Bi4AsO4Br [C2/m], -1% uniaxial strain along [100] | DFT-PBE | E(ε) − E(0): 0.594 meV/atom | uniaxial stress (tension positive): -0.876 GPa
SnO (tin monoxide) [Cmce] | r2SCAN+rVV10 | computed band-gap energy: 1.7 eV [expt.: SnO (P4/nmm): band gap = 0.7 eV]
Fe-Co-Ni compound FeCoNi [I4mm], at 4 GPa | DFT-PBE | volume strain εV: -1.996 %
PtSe2 (platinum diselenide), 2D sheet | hybrid DFT (HSE06) | computed lowest direct band-gap energy E_dir: 2.261 eV
Sc2SnSiO7 [Cm] | SevenNet-l3i5 (machine-learned potential) | E_form: -2.8 eV/atom
2H-CuAlO2 [P63/mmc], -1% biaxial strain in the (0001) plane | DFT-PBEsol (remark: doubtful) | mean in-plane stress (negative in compression): -3.546 GPa
VReS4 (vanadium rhenium sulfide) [P-6m2] | DFT (LDA) | mean atomic volume: 16 Å^3/atom
ScHF [F-43m] | SevenNet-0 (machine-learned potential) | mean atomic volume: 11 Å^3/atom
GeSiO4 [Cmmm], +0.5% uniaxial strain along [100] | DFT-PBE | mean atomic volume: 9 Å^3/atom
β-Ge3N4 [P63/m], -1.5% biaxial strain in the (0001) plane | DFT-PBEsol | unit cell dimension a: 7.972 angstrom | cell length c: 3.123 angstrom | ρ: 5.293 g cm⁻³ | mean distance to the closest neighbouring atom: 1.833 angstrom | shortest Ge nearest-neighbour distance: 1.826 angstrom | distance from germanium to the furthest atom in its first coordination sphere: 1.844 angstrom [expt.: unstrained Ge3N4 (phase not stated): density = 5.25 g/cm³ (300 K); unstrained Ge3N4 (β, P63/m): a = 8.038, c = 3.074 Å]
Hg5Te3S2 [I4/mmm] | PET-OMAD-S (machine-learned potential) (remark: without LO-TO splitting) | highest phonon wavenumber at q = 0 (without LO–TO splitting): 200 1/cm
Mg6SSe4Te [P3m1] | MACE-MPA-0 (machine-learned potential) | mean atomic volume: 28 Å^3/atom
2H delafossite copper gallium oxide | DFT-PBEsol (remark: without LO-TO splitting) | highest phonon wavenumber at q = 0 (without LO–TO splitting): 749 1/cm [expt.: CuGaO2 (rhombohedral delafossite, R-3m): highest zone-centre phonon = 729 cm⁻¹ (Raman spectroscopy)]
CaNb5VO16 (calcium niobium vanadium oxide) [Amm2] | PBE+U | maximum local spin moment: 0.000 μ_B
tetragonal germanium dioxide | GLLB-SC | computed lowest direct band-gap energy E_dir: 2.953 eV [expt.: band gap = 4.68 eV (rutile, 10 K, optical absorption)]
InGaAl4N6 [P3m1], at 5 GPa | PBE0@PBE | computed lowest direct band-gap energy E_dir: 3.360 eV
Sr2NiTeO6 [P4/mbm] | DFT-PBE | net spin moment: 0.0 Bohr magnetons per atom
orthorhombic lead chloride, +1.2% biaxial strain in the (010) plane | DFT-PBEsol | softest optical mode frequency at q = 0 (negative if unstable): 21.93 1/cm | ⟨ε∞⟩: 5.137 | directionally averaged long-wavelength refractive index: 2.266 [expt.: unstrained PbCl2 (Pnma): electronic permittivity = 4.5 (square of refractive index), refractive index = 2.199 (298 K)]
Li-Ni-Al compound LiNiAl2 [Fm-3m] | DFT-PBEsol | mean atomic volume: 12 Å^3/atom
MoP [P-6m2] | revTPSS | computed band-gap energy: 0.0 eV [expt.: band gap = 0 eV (a metal, no gap)]
MgMnO3 [I4/mcm] | PET-OMat-S (machine-learned potential) (remark: without LO-TO splitting) | highest phonon wavenumber at q = 0 (without LO–TO splitting): 790 1/cm
In2Ga5N7 (indium gallium nitride) [I-4m2], -0.8% biaxial strain in the (001) plane | SevenNet-0+D3(BJ) (machine-learned potential) | E(ε) − E(0): 0.945 meV/atom | mean in-plane stress (negative in compression): -1.509 GPa
GaAl2N3 (gallium aluminum nitride) [P-3m1], +1.2% biaxial strain in the (10-10) plane | DFT (LDA) | computed band-gap energy: 2.4 eV [expt.: GaAl2N3 (alloy, P63mc): band gap = 4.87 eV (film, optical transmittance and reflectance)]
HgZnS2 (mercury zinc sulfide) [P63mc] | Stillinger-Weber (force field) | mean atomic volume: 22 Å^3/atom
MgZnAsCl, 2D sheet, +0.5% biaxial strain in its plane | hybrid DFT (HSE06) (remark: doubtful) | IP: 5.2 eV
Hf3SSe5 [P3m1], at 2 GPa | PET-OMAD-S+D3(BJ) (machine-learned potential) | mean atomic volume: 21 Å^3/atom
MoTiS4 (molybdenum titanium sulfide) [Cmmm] | DFT-PBEsol | mean atomic volume: 18 Å^3/atom
fluorite-type cobalt disilicide, -0.8% biaxial strain in the (001) plane | DFT (r2SCAN) | softest optical mode frequency at q = 0 (negative if unstable): 331.3 1/cm
CoNiAl2 [P4/mmm] | DFT-PBE | mean atomic volume: 12 Å^3/atom
Na3As (sodium arsenide) [Fm-3m], -1.5% uniaxial strain along [110], other dimensions held | DFT-PBEsol | mean distance to the closest neighbouring atom: 3.030 angstrom | shortest As nearest-neighbour distance: 3.028 angstrom | distance from arsenic to the furthest atom in its first coordination sphere: 3.067 angstrom
MgZn2Te3 (magnesium zinc telluride) [Imm2] | DFT-PBEsol (remark: without LO-TO splitting) | highest phonon wavenumber at q = 0 (without LO–TO splitting): 261 1/cm
Zr2GeSn [P3m1] | DFT-PBE | E_form: 0.0 eV/atom